First-principles data

| Compound | Symmetry | Case | Theory | Remark | Result | experiment |
|---|---|---|---|---|---|---|
| Ba₃HfO₅ | I4/mcm | - | DFT (r2SCAN) | - | volume 18.6 A^3/atom | - |
| MoAg | Cmmm | - | DFT (PBE) | - | DOS near EF (about ±0.2 eV) 0.659 states/eV per atom; mean Fermi speed 5.891 10⁵ m/s | - |
| PtWTe4 | P2/m | - | LDA (VWN) | - | computed band gap 0.00 eV | - |
| WN | P63mc | - | DFT (PBE) | doubtful | mean Fermi speed 3.869 10⁵ m/s | - |
| PtNi3Si8 | R-3m | - | MACE-MPA-0 (machine-learned potential) | - | G_VRH 35.72 GPa; Young's modulus (Voigt–Reuss–Hill average) 99.34 GPa; C11 190.3 GPa; C12 122.2 GPa; C13 131.0 GPa; C33 220.8 GPa | - |
| Mo₂S₁₀Sn₂Zr | P3̄m1 | - | rVV10 | - | volume 21.4 A^3/atom | - |
| Sn4SSe7 | Pm | - | TPSS | doubtful | directionally averaged hole effective mass (harmonic mean) 0.465 m₀ | - |
| GaAl2N3 | P3m1 | - | PET-MAD-S 1.6 (machine-learned potential) | - | C44 107.0 GPa | - |
| C14 Fe₂Sc | P6₃/mmc | +2% biaxial strain in the (0001) plane | DFT (PBEsol) | - | computed band gap 0.00 eV | - |
| Al₄CoIr₂Ni | Cmmm | - | DFT (PBE) | doubtful: it includes the strain energy of another functional's geometry | formation energy -0.75 eV per atom | - |
| CSi3 | P3m1 | +1% uniaxial strain along [0001], other dimensions held | DFT (PBE) | - | lowest zone-center optical phonon frequency (negative if imaginary) 140.1 cm^-1 | - |
| diantimony trisulfide | Pnma | - | r2SCAN+D3(BJ) | doubtful: it includes the strain energy of another functional's geometry | formation energy -0.37 eV per atom | formation enthalpy = -36 kcal/mol (298 K) |
| gold dioxide | Fd3̄m | - | MACE-MPA-0 (machine-learned potential) | - | polycrystalline longitudinal elastic wave velocity vl 4.245 km/s; speed of sound (shear waves, polycrystal) 1.999 km/s; elastic Debye temperature θD 264.3 K | - |
| GaN₈Sc₅Y₂ | P4/mmm | +2% biaxial strain in the (001) plane | DFT (r2SCAN) | - | E(ε) − E(0) 10.61 meV per atom; mean in-plane stress σ∥ (positive = tensile) 6.713 GPa | - |
| EuKPd₅Zn₅ | Cmm2 | - | PET-OMat-S (machine-learned potential) | - | bulk modulus B0 78 GPa | - |
| cubic barium zirconium oxide | Pm3̄m | +1.6% biaxial strain in the (110) plane | GW (G0W0@LDA) | - | computed minimum direct energy gap 4.812 eV | unstrained BaZrO3 (cubic perovskite, Pm-3m): smallest direct gap = 4.86 eV (UV-visible transmittance) |